Simulation summary

compound	space group	case	measured	functional	computed bandgap [eV]
Mo2SSe2Te	Pm	biaxial ε_∥ = -1%, (001) plane	-	DFT-r2SCAN	1.0
Li2Ga2Se3Te	C2	-	-	DD-PBE0	3.1
Ga2NSb	Pmc21	-	-	HISS	0.0
CaMgAgY	F-43m	-	-	DFT-HSE06	0.0
cesium bromide (CsBr)	P6_3/mmc	-	CsBr (Pm-3m): band gap 7.3 eV	DFT-HSE06	5.1
GaAl5N6	P3m1	-	-	M06-2X	7.0
Ga2NP	P3m1	+1.2% biaxial strain in the (10-10) plane	-	DFT-HSE06	0.0
VAgSi2	P4/mmm	-	-	HISS+SOC	0.0
bismuth oxysulfide (Bi2O2S)	Pnnm	-	-	DFT-HSE06	1.6
HfSnSe4	C2/m	-	-	r2SCAN+rVV10	0.0
chalcopyrite magnesium silicon phosphide	I-42d	+0.75% [100]/[001] shear strain	unstrained MgSiP2 (chalcopyrite, I-42d): band gap 2.34 eV (UV-vis-NIR transmittance)	TASK	2.2
Sc3Cu2Al	P4/mmm	-	-	r2SCAN+SOC	0.0